LDA gives C (R-3m) a volume of 8.9 Å³/atom. When C (Fd-3m) is measured, the volume is 5.67 Å³/atom (303 K, diffraction).
RPBE predicts that Rb2Mg2SbBi (P4mm) has a calculated largest gap near EF of 0.817 eV and a calculated HOMO-LUMO gap of 0.817 eV.
rev-vdW-DF2 predicts that Ge4SeS3 (R3m) has a heat of formation of -0.33 eV/atom.
PET-OMat-S (machine-learned potential) gives Ni2FeMn (P4mm) a Voigt–Reuss–Hill shear modulus of 77.07 GPa, a VRH-averaged elastic modulus E of 193.6 GPa, an elastic constant C11 of 268.1 GPa, an elastic constant C12 of 30.38 GPa, an elastic constant C13 of 104.2 GPa and an elastic constant C33 of 177.9 GPa.
r²SCAN predicts that Cr2Ti5HfN8 (I4/mmm) (remark: not the ground state) has a net magnetic moment μ of 0.31 Bohr magnetons per atom.
MACE-MPA-0 (machine-learned potential) predicts that Ba2LaSbO6 (C2/m) has a frequency of the lowest Γ-point optical mode (negative values denote imaginary frequencies) of 18.00 cm⁻¹.
GGA-PBEsol predicts that GaIn2Sb3 (P3m1) has a bulk modulus of 45 GPa.
rigid-ion Morse (force field) predicts that α-quartz SiO2 (P3221) has a volume of 12.7 Å³/atom. When it is measured, the volume is 12.55 Å³/atom (diffraction).
PW91 predicts that Sn2Se3S (R-3m) (remark: doubtful: it includes the strain energy of another functional's geometry) has a heat of formation of -0.35 eV/atom.
LDA gives a (11-20) slab of AlGaN2 (R3m) (4.7 Å film) an ionization energy of 5.54 eV.
MS2 predicts that a 2D sheet of ScBi2SbSe2Te4 (Pm) (1 layer) (remark: doubtful: it includes the strain energy of another functional's geometry) has a heat of formation of -0.48 eV/atom.
GGA-PBE predicts that La8O4SeS7 (Pm) (remark: doubtful: it includes the strain energy of another functional's geometry) has a mixing enthalpy with respect to Pnma La2OS2 and Pnma La2OSe2 of 0.024 meV atom⁻¹.